formula & space group & system & experiment & method & remark & result \\
\hline
tin selenide SnSe2 & I-42d, no. 122 & - & - & DD-PBE0 & - & optical transition energy (median) 5.399 eV \\
W2RuAg intermetallic & P4/mmm, no. 123 & - & - & r²SCAN & - & DOS within ~0.4 eV of EF 0.590 states/eV per atom \\
BaSrMg2Si2 & P4mm & - & - & MN15-L & - & R(589 nm) 48.25 %; refractive index at 589 nm 3.961; extinction coefficient at 589 nm 2.450; refractive index at 193 nm 0.881; extinction coefficient at 193 nm 1.677 \\
Ag2AuIn intermetallic & P3m1, no. 156 & - & - & TPSS & - & E_form -0.01 eV atom⁻¹ \\
cadmium zinc bismuth antimonide CdZn2BiSb & P3m1, no. 156 & 3 + 3 superlattice & - & r²SCAN & - & mass density 7.609 g/cm³; mean nearest-neighbour distance 2.817 angstrom; a 4.358 angstrom; cell parameter along the c axis 22.84 angstrom; mean bond length at the Bi site for 7-fold coordination 2.961 angstrom; mean bond length at the Sb site for 7-fold coordination 2.884 angstrom \\
CsRbCd2SbBi & Pmm2, no. 25 & 1 + 1 superlattice & - & r²SCAN & - & mass density 5.788 g/cm³; mean nearest-neighbour distance 3.264 angstrom; a 7.064 angstrom; unit-cell parameter b 7.066 angstrom; cell parameter along the c axis 8.897 angstrom; mean bond length at the Rb site for 9-fold coordination 3.849 angstrom \\
tantalum niobium nitride TaNbN2 & Pmm2, no. 25 & 1 + 1 superlattice & - & HSE06 & doubtful: it includes the strain energy of another functional's geometry & E_form -1.34 eV atom⁻¹ \\
SnPbSb2O4ICl & Cm & 2 + 2 superlattice & - & PBEsol & - & E_form -1.24 eV atom⁻¹ \\
strontium zirconium nitride SrZrN2 & R-3m, no. 166 & - & - & r²SCAN & - & volume 14.6 Å3/atom \\
CuSiAsTe & R3m, no. 160 & - & - & HSE06 & - & calculated energy gap 0.00 eV \\
aluminum antimonide AlSb & P4_2/mnm, no. 136 & - & AlSb (F-43m): formation enthalpy -50.4 kJ/mol & HSE06 & - & E_form -0.21 eV atom⁻¹ \\
Hf2Zr2C3S & Cmm2 & 2 + 2 superlattice & - & SevenNet-0 (machine-learned potential) & - & B0 226 GPa \\